DFT results

HSE06 gives tetragonal Bi2OS2 in P4/nmm, #129 a calculated least direct gap of 1.28 eV and a calculated band gap with spin-orbit coupling of 0.66 eV. Experiment gives it an optical gap of 0.99 eV (from a Tauc plot that assumes a direct transition, at an unstated temperature, by diffuse reflectance, on a powder) and a band gap of 0.99 eV (tetragonal layered, CeOBiS2 type, powder, diffuse reflectance).
HSE06 predicts that orthorhombic TiGeO4 in Cmmm, #65 has a calculated least direct gap of 2.91 eV.
r²SCAN+rVV10 gives Ag2ZnIn2S5 in C2221 a calculated least direct gap of 1.05 eV.
HSE06 predicts that Cd2GeTe4 in I-4 has a calculated least direct gap of 1.28 eV and a calculated band gap with spin-orbit coupling of 0.99 eV.
r2SCAN predicts that La4Ti3O12 in R-3 has a calculated least direct gap of 3.44 eV. Experimentally, La4Ti3O12 (R-3) has a band gap of 3.95 eV (powder, diffuse reflectance onset).
HSE06 predicts that SNAS (Sr3Al3NbSi2O14) has a calculated least direct gap of 5.76 eV, a calculated band gap with spin-orbit coupling of 5.72 eV, a density of 4.05 g/cm³ and an energy above competing phases of -4 meV/atom.
r²SCAN+U predicts that trigonal BaCrReO6 in P312, #149 has a calculated least direct gap of 1.50 eV.
HSE06 predicts that Ca3Al2TiSi3O13F2 in P-1 has a calculated least direct gap of 4.91 eV.
HSE06 gives orthorhombic Ca3AlSb3 in Pnma, #62 a calculated least direct gap of 0.76 eV. When it is measured, the band gap is 0.65 eV.
HSE06 predicts that Aurivillius-phase SrBi2Ta2O9 in Cmc21 has a calculated least direct gap of 3.75 eV. Experimentally, it has a band gap of 3.94 eV (photoconductivity).
HSE06 gives Sr2Zn3As2O2 in I4/mmm a calculated least direct gap of 1.55 eV and a calculated band gap with spin-orbit coupling of 1.40 eV.
HSE06 gives trigonal Mg2Al2Po5 in P-3m1, #164 a calculated least direct gap of 0.28 eV.
PBE0 predicts that tetragonal barium peroxide in I4/mmm, #139 has a calculated least direct gap of 4.48 eV, a density of 5.67 g/cm³ and an energy above competing phases of -207 meV/atom. In the lab, BaO2 (I4/mmm) shows a density of 5.43 g/cm³ (tetragonal).
HSE06 predicts that perovskite YGaO3 has a calculated least direct gap of 5.83 eV, a density of 6.27 g/cm³ and an energy above competing phases of 45 meV/atom.
HSE06 gives thortveitite-type cadmium pyrovanadate a calculated least direct gap of 4.35 eV, a density of 4.67 g/cm³ and an energy above competing phases of -43 meV/atom.
HSE06 predicts that cubic Sr2MnZrO6 in Fm-3m, #225 has a calculated least direct gap of 3.47 eV, a density of 5.64 g/cm³ and an energy above competing phases of 2 meV/atom.
HSE06 gives Na2Te2O7 in Imma a calculated least direct gap of 2.71 eV.
HSE06 gives hexagonal BaSn3O7 in P-62c, #190 a calculated least direct gap of 2.75 eV and a density of 6.40 g/cm³.
HSE06 gives tetragonal AgCuCdGeSe4 in I-4, #82 a calculated least direct gap of 0.78 eV and a calculated band gap with spin-orbit coupling of 0.69 eV.
r2SCAN gives trigonal CaCd2As2 in P-3m1, #164 a calculated least direct gap of 0.77 eV.
HSE06 gives orthorhombic Hg3BeS4 in Pmn2_1, #31 a calculated least direct gap of 1.42 eV.
HSE06 gives trigonal Sr5Nb4O15 in P-3m1, #164 a calculated least direct gap of 4.09 eV. When Sr5Nb4O15 (P-3c1) is measured, the band gap is 4.04 eV (powder, diffuse reflectance onset).
HSE06 gives monoclinic InGa3O6 in Cm, #8 a calculated least direct gap of 3.62 eV, a calculated band gap with spin-orbit coupling of 3.36 eV, a density of 5.93 g/cm³ and an energy above competing phases of 94 meV/atom. As measured, (In0.25Ga0.75)2O3 (alloy) has a band gap of 4.55 eV (PLD film). As measured, In0.5Ga1.5O3 (alloy, monoclinic beta-Ga2O3 type (dominant), C2/m) has a band gap of 4.55 eV (film).
HSE06 gives GeSi7 in I213 a calculated least direct gap of 1.23 eV and a calculated band gap with spin-orbit coupling of 1.08 eV.